AgScSe4Zn2 (Pm, #6) by PET-OMat-S (machine-learned potential) -> cell volume per atom 25.9 Å^3/atom
Cu4Cd2Ge2SeSTe6 (Cm), -1.5% biaxial strain in the (001) plane by hybrid DFT (HSE06) -> cell volume per atom 26.3 Å^3/atom
Ge3NiPt5 (Amm2, #38), 12 GPa by DFT-PBEsol -> cell volume per atom 13.9 Å^3/atom
Mo3Se6Te2Ti (Imm2, #44) by rev-vdW-DF2 -> cell volume per atom 21.9 Å^3/atom
HgO (I4/mmm, #139) by SevenNet-l3i5 (machine-learned potential) -> cell volume per atom 15.0 Å^3/atom; vs measured: HgO (Imm2): volume 16.13 Å³/atom (diffraction)
Ti2Ag (I4/mmm), -2.25% uniaxial strain along [001] by hybrid DFT (HSE06) -> cell volume per atom 17.1 Å^3/atom
C8H18As2O4 (C2/m), at 2 GPa by r2SCAN+D4 -> cell volume per atom 9.2 Å^3/atom
GeMn3 (P6_3/mmc, #194), 8 GPa by PET-OMat-S (machine-learned potential) -> cell volume per atom 11.2 Å^3/atom
AgAl5 (Pmma, #51) by DFT (r2SCAN) -> cell volume per atom 16.4 Å^3/atom
Hf3NbC2N2 (R-3m) by DFT-PBEsol -> cell volume per atom 11.5 Å^3/atom
Mn2S6Ta (C2/m, #12), antiferromagnetic order between adjacent (010) planes by r2SCAN+D3(BJ) -> cell volume per atom 19.0 Å^3/atom
HfV4C5 (R-3m) by DFT-PBEsol -> cell volume per atom 9.4 Å^3/atom
Ag3Au3In5Pd (P3m1, #156) by hybrid DFT (HSE06) -> cell volume per atom 21.9 Å^3/atom
AuCu2S2 (I4/mmm, #139) by r2SCAN+D3(BJ) -> cell volume per atom 16.7 Å^3/atom
Be4CdTe5 (I-4m2, #119) by GFN1-xTB (tight binding) -> cell volume per atom 23.6 Å^3/atom
Fe2Si (P4/mmm, #123), FM state by DFT-PBEsol -> cell volume per atom 10.5 Å^3/atom